Calculated properties

Compound  Symmetry  Case  Method  Remark  Result  experiment
Au3Fe2  I4/mmm  -  MACE-MPA-0 (machine-learned potential)  -  elastic constant C44 53.16 GPa  -
ZnO (zinc oxide)  P63mc  -  SevenNet-l3i5+D3(BJ) (machine-learned potential)  -  volume 12.1 Å³ per atom  -
TaTe4  P4/mcc  -1.2% biaxial strain in the (001) plane  HSE06  -  calculated band gap 0.00 eV  unstrained TaTe4 (P4/mcc): band gap = 0 eV (metallic, no gap)
MgTe2 (magnesium ditelluride)  P63/mmc  -  r2SCAN  -  volume 33.0 Å³ per atom  MgTe2 (Pa-3): volume = 28.89 Å³/atom (diffraction)
Li2MnF6 (lithium hexafluoromanganate(IV))  P-31c  treated as non-magnetic  PBE  -  lattice constant a 4.979 Å; lattice constant c 8.949 Å; density 3.160 g/cm³; mean distance to the nearest neighbour 1.884 Å  -
Co4MoNb  F-43m  uniaxially strained by +3% along [111]  MACE-MPA-0 (machine-learned potential)  -  energy relative to the unstrained cell 5.184 meV/atom; uniaxial stress, positive in tension 4.292 GPa  -
TaTiW2  Pmmm  -  SCAN  -  formation energy 0.00 eV per atom  -
Co2Fe3Pt  P-3m1  -  EAM (force field)  without LO-TO splitting  highest zone-center phonon 294 cm⁻¹  -
In6LaLi  P4/mmm  uniaxially strained by +1% along [110]  MACE-MPA-0 (machine-learned potential)  without LO-TO splitting  highest zone-center phonon 218 cm⁻¹  -
In2Mn2O7  Fd-3m  spins ferromagnetic  LDA+U  -  magnetic moment 0.55 μB per atom  -
BaSrTi2O6 (BST50)  Pm  ε_biax = +2.4% in the (100) plane  PBE  -  electron effective mass 0.63 electron masses  -
TiO2 (titanium dioxide)  P42/nmc  constrained to the ZrO2 lattice  PBEsol  -  lowest optical phonon at the zone centre (negative if imaginary) -142.2 cm⁻¹; mean electronic relative permittivity 8.855; long-wavelength refractive index (mean over directions) 2.976  unstrained TiO2 (phase not stated): refractive index = 2.9 (at 488 nm, 298 K); unstrained TiO2 (rutile, P42/mnm): electronic permittivity = 7 (single crystal, direction not clearly stated)
NiAs-type CuSn  -  uniaxially strained by +0.5% along [0001]  LDA  -  lowest optical phonon at the zone centre (negative if imaginary) 125.0 cm⁻¹  -
KRbCu2F6  Fm-3m  -  PBE  -  formation energy -2.07 eV per atom  -
Au10SnBi  C2  +1.6% uniaxial strain along [100], other dimensions held  MACE-MPA-0 (machine-learned potential)  -  energy relative to the unstrained cell 1.856 meV/atom; uniaxial stress, positive in tension 1.834 GPa  -
ordered W0.25Mo0.75S2  -  isolated sheet  GLLB-SC  -  calculated smallest direct gap 2.264 eV  -
HfSSe  P2/m  ε_biax = +1.5% in the (100) plane  PBE+D3(BJ)  -  volume 23.5 Å³ per atom  -
Ge2HfN4  Pm  -  HSE06@PBE  -  calculated smallest direct gap 2.922 eV  -
IK2MnP  Ima2  -  MACE-MPA-0 (machine-learned potential)  not the ground state  lowest optical phonon at the zone centre (negative if imaginary) 36.47 cm⁻¹  -
GeO4Sn2Zn  Cm  ε_biax = -2.4% in the (100) plane  PBE  -  calculated smallest direct gap 1.686 eV  -
zinc-blende indium nitride  -  ε_biax = -0.8% in the (001) plane  PBEsol  -  density 6.967 g/cm³; mean distance to the nearest neighbour 2.153 Å; shortest distance from N to its first shell of neighbours 2.153 Å; longest distance from N to its first shell of neighbours 2.153 Å; strain normal to the (001) plane 1.077 %  unstrained InN (cubic, F-43m): density = 6.97 g/cm³ (X-ray)
CIn2SV  P-6m2  -  RPBE  doubtful: it includes the strain energy of another functional's geometry  formation energy 0.23 eV per atom  -
MoNbSi6W  Fmm2  +2.4% (001) biaxial strain, out-of-plane dimension fixed  PBEsol  -  density of states within about 0.2 eV of the Fermi level 0.303 states/eV per atom; energy relative to the unstrained cell 25.45 meV/atom; mean in-plane stress, positive in tension 11.84 GPa  -
ordered Ta0.25Nb0.75N  P3m1  -  TPSS  -  density of states within about 0.2 eV of the Fermi level 0.266 states/eV per atom  -
Cu5Pt  C2/m  under uniaxial strain of +1% in the [001] direction, other dimensions fixed  LDA  -  density of states within about 0.2 eV of the Fermi level 0.322 states/eV per atom  -
InAlPBi  P3m1  -  rSCAN  -  calculated band gap 0.00 eV  -
GeSbScTe4  I-4m2  uniaxially strained by +0.75% along [001]  LDA  -  volume 29.5 Å³ per atom  -
S2SeZn3  Imm2  ε_biax = -1% in the (010) plane  PBEsol  -  lattice constant a 3.816 Å; lattice constant b 11.66 Å; lattice constant c 5.394 Å; density 4.695 g/cm³; mean distance to the nearest neighbour 2.331 Å; shortest distance from Zn to its first shell of neighbours 2.315 Å  -
N6WZr5  C2/m  -  optB88-vdW  -  density of states within about 0.4 eV of the Fermi level 0.383 states/eV per atom  -
CuGaO2  R-3m  on the lattice of CuInO2  r2SCAN  -  mean distance to the nearest neighbour 1.970 Å; mean distance from the Ga site to its 6 nearest neighbours 2.144 Å  -
AlGaIn2N4  Pm  uniaxially strained by +2% along [001]  r²SCAN+D3(BJ)  -  energy relative to the unstrained cell 3.283 meV/atom; uniaxial stress, positive in tension 4.263 GPa  -
CuIn2O6Sn  P-6m2  constrained to the CdIn2SnO6 lattice  HSE06  -  calculated band gap 0.00 eV  -